## MgCd2ZnS4 in Pmmm
GGA-PBE results
lattice constant a: 3.788 Å
lattice constant b: 5.356 Å
lattice constant c: 7.569 Å
density: 4.788 g/cm³
mean distance to the nearest neighbour: 2.660 Å
shortest distance from S to its first shell of neighbours: 2.641 Å

## trigonal Sn3Ge2C in P3m1, (0001) in-plane biaxial strain of -3.6%
rev-vdW-DF2 results
lattice constant a: 3.410 Å
lattice constant c: 13.12 Å
density: 6.453 g/cm³
mean distance to the nearest neighbour: 2.368 Å
shortest distance from Ge to its first shell of neighbours: 1.911 Å
longest distance from Ge to its first shell of neighbours: 2.810 Å

## monoclinic Ga3AlN2AsP in Cm, (010) in-plane biaxial strain of +1.5%
LDA results
lattice constant a: 7.155 Å
lattice constant b: 6.935 Å
lattice constant c: 5.035 Å
density: 4.919 g/cm³
mean distance to the nearest neighbour: 2.078 Å
shortest distance from N to its first shell of neighbours: 1.943 Å

## tetragonal FeNiB2 in I-4m2, (001) in-plane biaxial strain of -2.4%
GGA-PBE results
lattice constant a: 2.883 Å
lattice constant c: 15.05 Å
density: 7.227 g/cm³
mean distance to the nearest neighbour: 1.950 Å
shortest distance from Ni to its first shell of neighbours: 2.127 Å
longest distance from Ni to its first shell of neighbours: 2.202 Å

## monoclinic PtCoNi2Si4 in Pm, uniaxial strain ε = +1.6% along [010]
GGA-PBEsol results
lattice constant a: 5.169 Å
lattice constant b: 3.412 Å
lattice constant c: 5.681 Å
density: 8.017 g/cm³
mean distance to the nearest neighbour: 2.290 Å
shortest distance from Si to its first shell of neighbours: 2.224 Å

## monoclinic SnSiGeO6 in P2, external pressure of 4 GPa
LDA results
lattice constant a: 5.289 Å
lattice constant b: 5.992 Å
lattice constant c: 5.231 Å
density: 3.642 g/cm³
mean distance to the nearest neighbour: 1.671 Å
shortest distance from O to its first shell of neighbours: 1.592 Å

## monoclinic WMo2S6 in Cm, uniaxial strain ε = -0.75% along [010]
PBE+D3(BJ) results
lattice constant a: 15.08 Å
lattice constant b: 3.131 Å
lattice constant c: 7.039 Å
density: 6.106 g/cm³
mean distance to the nearest neighbour: 2.398 Å
shortest distance from W to its first shell of neighbours: 2.400 Å

## HfPtSe4 in C2/m, -1% biaxial strain in the (100) plane
r2SCAN+rVV10 results
lattice constant a: 13.54 Å
lattice constant b: 3.690 Å
lattice constant c: 6.147 Å
density: 8.090 g/cm³
mean distance to the nearest neighbour: 2.563 Å
shortest distance from Se to its first shell of neighbours: 2.538 Å

## monoclinic CdCrV3O10 in C2/m
PBE+U results
lattice constant a: 20.96 Å
lattice constant b: 3.732 Å
lattice constant c: 12.06 Å
β of the conventional cell: 99.90 °

## rhombohedral ScGaZnO4 in R3m, uniaxial strain ε = -1.5% along [11-20]
GGA-PBE results
lattice constant a: 3.314 Å
lattice constant c: 25.98 Å
density: 4.972 g/cm³
mean distance to the nearest neighbour: 1.987 Å
shortest distance from Zn to its first shell of neighbours: 1.981 Å
longest distance from Zn to its first shell of neighbours: 2.012 Å

## orthorhombic CaNiIn4 in Cmcm
GGA-PBE results
lattice constant a: 4.463 Å
lattice constant b: 16.80 Å
lattice constant c: 7.390 Å
observed: a = 4.401, b = 16.549, c = 7.294 Å (diffraction, on the paper's own axes)

## BaMn2Sb2O7 in C2
PBE+U results
lattice constant a: 10.59 Å
lattice constant b: 4.961 Å
lattice constant c: 8.617 Å
β of the conventional cell: 113.7 °

## LiCaAlF6 in P-31c, +0.75% biaxial strain in the (0001) plane
GGA-PBEsol results
lattice constant a: 5.041 Å
lattice constant c: 9.563 Å
density: 2.967 g/cm³
mean distance to the nearest neighbour: 1.891 Å
shortest distance from Li to its first shell of neighbours: 2.017 Å
longest distance from Li to its first shell of neighbours: 2.017 Å
observed: unstrained LiCaAlF6 (P-31c): a = 5.008, c = 9.642 Å (diffraction); unstrained LiCaAlF6 (trigonal, P-31c): density 2.99 g/cm³ (300 K)

## FeB-type YNi in Pnma, +0.75% biaxial strain in the (100) plane
GGA-PBEsol results
lattice constant a: 6.973 Å
lattice constant b: 4.097 Å
lattice constant c: 5.439 Å
density: 6.309 g/cm³
mean distance to the nearest neighbour: 2.671 Å
shortest distance from Ni to its first shell of neighbours: 2.498 Å
observed: YNi (Pnma): a = 7.12 Å (single crystal, single-crystal rotation and Weissenberg X-ray photographs, on the paper's own axes)

## orthorhombic Ru5Pt in Pmmn, (001) in-plane biaxial strain of +0.75%
r²SCAN results
lattice constant a: 2.745 Å
lattice constant b: 13.03 Å
lattice constant c: 4.688 Å
density: 13.88 g/cm³
mean distance to the nearest neighbour: 2.641 Å
shortest distance from Ru to its first shell of neighbours: 2.601 Å

## hexagonal CaHfFe4 in P-6m2, FM state
GGA-PBE results
lattice constant a: 5.051 Å
lattice constant c: 8.213 Å
density: 8.088 g/cm³
mean distance to the nearest neighbour: 2.656 Å

## Hf2Zr3TiN6 in Cm, +0.5% biaxial strain in the (001) plane
GGA-PBEsol results
lattice constant a: 10.58 Å
lattice constant b: 3.184 Å
lattice constant c: 8.973 Å
density: 9.289 g/cm³
mean distance to the nearest neighbour: 2.212 Å
shortest distance from N to its first shell of neighbours: 2.184 Å

## rhombohedral ordered Sc0.6In0.4N in R-3m, (0001) in-plane biaxial strain of -1.2%
GGA-PBEsol results
lattice constant a: 3.195 Å
lattice constant c: 39.17 Å
density: 6.252 g/cm³
mean distance to the nearest neighbour: 2.242 Å
shortest distance from N to its first shell of neighbours: 2.222 Å
longest distance from N to its first shell of neighbours: 2.302 Å

## Be2Zn2S3Se in P3m1
GGA-PBE results
lattice constant a: 3.698 Å
lattice constant c: 12.23 Å
density: 3.715 g/cm³
mean distance to the nearest neighbour: 2.208 Å

## Ti2RuIrO8 in Cmm2, -2% uniaxial strain along [010]
GGA-PBE results
lattice constant a: 6.562 Å
lattice constant b: 6.459 Å
lattice constant c: 6.056 Å
density: 6.690 g/cm³
mean distance to the nearest neighbour: 1.944 Å
shortest distance from Ti to its first shell of neighbours: 1.926 Å

## Sc4AlN5 in R-3m
GGA-PBEsol results
lattice constant a: 3.113 Å
lattice constant c: 37.96 Å
density: 4.329 g/cm³
mean distance to the nearest neighbour: 2.188 Å

## gamma-Nb4N3 in I4/mmm
GGA-PBEsol results
lattice constant a: 4.352 Å
lattice constant c: 8.570 Å
density: 8.462 g/cm³
mean distance to the nearest neighbour: 2.152 Å
shortest distance from Nb to its first shell of neighbours: 2.143 Å
longest distance from Nb to its first shell of neighbours: 2.176 Å
observed: a = 4.386, c = 8.683 Å (γ); NbN0.75 (alloy, tetragonal, I4/mmm): density 8.32 g/cm³ (300 K, 42.9 at.% N)

## Nb4Pd3P8 in P-4m2
GGA-PBE results
lattice constant a: 3.594 Å
lattice constant c: 17.88 Å
density: 6.750 g/cm³
mean distance to the nearest neighbour: 2.513 Å
shortest distance from P to its first shell of neighbours: 2.390 Å
longest distance from P to its first shell of neighbours: 2.711 Å

## tetragonal LuEuAu2In in P42/mnm
PBE+U results
lattice constant a: 8.051 Å
lattice constant c: 7.604 Å